NaCl-type stannous selenide
functional: DFT (LDA)
longitudinal speed of sound in a polycrystal: 4.069 km/s
transverse speed of sound in a polycrystal: 2.272 km/s
elastic Debye temperature: 252.7 K
experiment: SnSe (Pnma): longitudinal speed of sound 2730 m/s (ultrasonic pulse echo), transverse speed of sound 1250 m/s (ultrasonic pulse echo); SnSe (orthorhombic distorted rock salt, Pnma): Debye temperature 188 K (300 K)

CoNiSi2 (space group Pmm2, #25)
functional: DFT (LDA)
volume: 10.8 Å³ per atom

ferberite (ferrous tungstate), +1.6% uniaxial deformation along [001]
functional: DFT-PBE
lattice constant a: 4.702 Å
lattice constant b: 5.713 Å
lattice constant c: 5.070 Å
density: 7.404 g/cm³
mean distance to the nearest neighbour: 1.911 Å
shortest distance from O to its first shell of neighbours: 1.828 Å
experiment: FeWO4 (P2/c): a = 4.742, b = 5.716, c = 4.971 Å (single crystal, 300 K, single-crystal XRD, on the paper's own axes); unstrained FeWO4 (ferberite, P2/c): density 7.51 g/cm³

NbP (space group I41md), -3% uniaxial strain along [110]
functional: DFT-PBEsol
lowest optical phonon at the zone centre (negative if imaginary): 187.1 cm⁻¹

rock-salt TiN (space group Fm-3m)
functional: revTPSS
density of states within about 0.2 eV of the Fermi level: 0.411 states/eV per atom
mean Fermi velocity: 7.246 10⁵ m/s

Li3Pt (space group Fm-3m, #225)
functional: PET-MAD-S 1.6 (machine-learned potential)
volume: 13.7 Å³ per atom

cadmium monosulfide (space group P63mc, #186)
functional: PET-MAD-S 1.6 (machine-learned potential)
volume: 25.4 Å³ per atom
experiment: CdS (F-43m): volume 24.81 Å³/atom (diffraction)

AgAlAs2P2 (space group C2, #5)
functional: DFT-PBEsol
shortest distance from Al to its first shell of neighbours: 2.407 Å
longest distance from Al to its first shell of neighbours: 2.541 Å

CoV2RuO6 (space group R3, #146), -1% (0001) biaxial strain
functional: DFT (LDA)
density of states within about 0.2 eV of the Fermi level: 0.602 states/eV per atom
spin polarisation near the Fermi level: 78.68 %
largest spin moment on one atom: 1.276 μB

InSbSe3 (space group R3m, #160)
functional: PBEsol+D3(BJ)
computed band gap: 0.23 eV
experiment: InSbSe3 (α, orthorhombic): band gap 1.1 eV

Si7Ge3Sn4 (space group Imm2, #44), +1.5% uniaxial deformation along [010]
functional: GFN1-xTB (tight binding)
energy relative to the unstrained cell: 1.300 meV/atom
uniaxial stress, positive in tension: 1.038 GPa

In2Ga6Te3Se5 (space group P3m1), +2.4% shear strain between [1-100] and [0001]
functional: r2SCAN+D3(BJ)
mean distance to the nearest neighbour: 2.531 Å
shortest distance from In to its first shell of neighbours: 2.624 Å
longest distance from In to its first shell of neighbours: 2.781 Å

HfTiO2 (space group P-6)
functional: DFT-PBEsol
density of states within about 0.4 eV of the Fermi level: 0.159 states/eV per atom

zinc tin trioxide (space group R32, #155)
functional: DFT-PBEsol
density: 6.739 g/cm³
mean distance to the nearest neighbour: 2.033 Å
lattice constant a: 5.278 Å
lattice constant c: 14.22 Å
mean distance from the Zn site to its 6 nearest neighbours: 2.148 Å

GeSi2N4 (space group Pm), at 10 GPa
functional: DFT-PBEsol
lattice constant a: 7.632 Å
lattice constant b: 2.930 Å
lattice constant c: 7.660 Å
density: 4.125 g/cm³
mean distance to the nearest neighbour: 1.733 Å

Zr2CoCu (space group Pm, #6)
functional: SevenNet-l3i5 (machine-learned potential)
energy of formation: -0.24 eV per atom